1. Sc3BiSbTe (P2/m), 1 + 1 superlattice: HSE12 volume 25.7 A^3/atom
2. Cu3Ag3Al2 (Pmm2), 1 + 1 superlattice: HSE06 hybrid DFT density of states N(E) averaged over approximately EF ± 0.4 eV 0.268 states/eV per atom
3. TiBrClI2 (Cmmm), 2 + 2 superlattice: HSE06+D3 ⟨dNN⟩ for Cl 2.237 Å
4. Hf2CuPd (P21/m), 2 + 2 superlattice: r2SCAN meta-GGA avg. distance from Pd to its 14 NNs 2.993 Å, avg. distance from Cu to its 14 NNs 2.953 Å
5. Cu2InAlS2TeSe (P1), 2 + 2 superlattice: r2SCAN meta-GGA crystal density 4.958 g/cm^3, nearest-neighbor distance averaged over all atoms 2.367 Å, lattice parameter a 5.656 Å, b-axis lattice constant 5.663 Å, c-axis lattice parameter 11.29 Å, avg. distance from Se to its 4 NNs 2.496 Å
6. Ta2NbMo3 (R-3m): r2SCAN+SOC (remark: doubtful: it includes the strain energy of another functional's geometry) formation energy per atom 0.02 eV per atom
7. lautite (CuAsS) (Pnma): DFT-LDA theoretical E_gap 0.00 eV
8. CaLiGa3 (I-4m2): rev-vdW-DF2 theoretical E_gap 0.00 eV
9. ScAgCuIn (F-43m): HSE06 hybrid DFT theoretical E_gap 0.00 eV
10. Y2SnGe (Amm2), 3 + 3 superlattice: r2SCAN+D3(BJ) density of states N(E) averaged over approximately EF ± 0.4 eV 0.493 states/eV per atom
11. MnP-type PtSi: r2SCAN meta-GGA volume 15.1 A^3/atom; vs experiment: volume 14.79 Å³/atom (diffraction)
12. Fe4PtNi (P6/mmm): r2SCAN-L total magnetic moment per atom 1.57 Bohr magnetons per atom
13. scheelite-type BaMoO4 (I41/a): DFT (PBEsol) hole effective mass (harmonic mean over directions) 3.082 m_0
14. cubic CaSiO3 perovskite (Pm-3m): AFQMC bulk elastic modulus 242 GPa; vs experiment: bulk modulus 246 GPa (perovskite, 298 K, extrapolated to zero pressure (unquenchable phase), K0' fixed at 4, XRD compression)
15. NbS2H, ultrathin sheet: r2SCAN+D3(BJ) theoretical lowest direct bandgap 3.122 eV
16. Fe6SiGe (P-4m2), 2 + 2 superlattice: r2SCAN meta-GGA density of states N(E) averaged over approximately EF ± 0.4 eV 0.448 states/eV per atom, spin polarization P close to the Fermi level -29.60 %, Voigt–Reuss–Hill shear modulus 85.49 GPa, isotropic Young's modulus in the Voigt–Reuss–Hill (VRH) scheme 220.0 GPa, highest spin moment of any atom 2.767 Bohr magnetons, orbital contribution to the magnetic moment of the most magnetic element 0.062 Bohr magnetons
17. RbKO2 (Aem2), 1 + 1 superlattice: SevenNet-0 (machine-learned potential) Voigt–Reuss–Hill shear modulus 15.31 GPa, isotropic Young's modulus in the Voigt–Reuss–Hill (VRH) scheme 39.64 GPa, frequency of the highest optical mode at Γ in the computed cell 798.2 cm^-1, Poisson's ratio (Hill) 0.294, speed of sound (longitudinal, polycrystalline) 4.154 km/s, transverse acoustic velocity vT in polycrystalline form 2.243 km/s
18. V2Ru3Ir3 (R-3m), 1 + 1 superlattice: HSE06 hybrid DFT theoretical E_gap 0.00 eV
19. Sc2Ti2GaGe (P4mm), 1 + 1 superlattice: r2SCAN meta-GGA formation energy per atom -0.67 eV per atom
20. CoNiFeCu (Pmn21), 2 + 2 superlattice: EAM (force field) Voigt–Reuss–Hill shear modulus 55.85 GPa, isotropic Young's modulus in the Voigt–Reuss–Hill (VRH) scheme 147.8 GPa, Poisson's ratio (Hill) 0.323, speed of sound (longitudinal, polycrystalline) 4.976 km/s, transverse acoustic velocity vT in polycrystalline form 2.546 km/s, Debye temperature derived from elastic moduli 377.1 K
21. NbVRu4Zn2 (P4/mmm), 2 + 2 superlattice: r2SCAN meta-GGA formation energy per atom -0.29 eV per atom
22. TiCo3 (I4/mmm): DFT (PBEsol) formation energy per atom -0.25 eV per atom
23. K2TaNbO6 (R3m), 2 + 2 superlattice: r2SCAN meta-GGA me* 0.60 m_0
24. MgAgAs (P4/nmm): DFT (PBEsol) volume 18.6 A^3/atom; vs experiment: MgAgAs (F-43m): volume 20.25 Å³/atom (diffraction)
25. BiSbO4 (I41/a): DFT-LDA (remark: doubtful: it includes the strain energy of another functional's geometry) formation energy per atom -1.63 eV per atom
26. MoNi3Cu4 (P-4m2): AM05 density of states N(E) averaged over approximately EF ± 0.4 eV 0.994 states/eV per atom, spin polarization P close to the Fermi level 2.64 %, highest spin moment of any atom 0.265 Bohr magnetons
27. MnVFeSi (I-4m2), 3 + 3 superlattice: SevenNet-0 (machine-learned potential) Voigt–Reuss–Hill shear modulus 27.18 GPa, isotropic Young's modulus in the Voigt–Reuss–Hill (VRH) scheme 77.69 GPa, Poisson's ratio (Hill) 0.429, speed of sound (longitudinal, polycrystalline) 5.614 km/s, transverse acoustic velocity vT in polycrystalline form 1.974 km/s, Debye temperature derived from elastic moduli 297.7 K
28. TiCd (P4/nmm): rMS-RPBEl (remark: doubtful: it includes the strain energy of another functional's geometry) formation energy per atom -0.08 eV per atom
29. MgCdCo2Ni2In2 (P-4m2), 1 + 1 superlattice: r2SCAN meta-GGA (remark: doubtful) formation energy per atom 0.01 eV per atom
30. V6RhGa (Pm-3): TM volume 13.4 A^3/atom
31. YLu (P-6m2), 3 + 3 superlattice: DFT (PBEsol) density of states N(E) averaged over approximately EF ± 0.4 eV 1.554 states/eV per atom
32. orthorhombic RhGe: HSE06 hybrid DFT density of states N(E) averaged over approximately EF ± 0.4 eV 0.319 states/eV per atom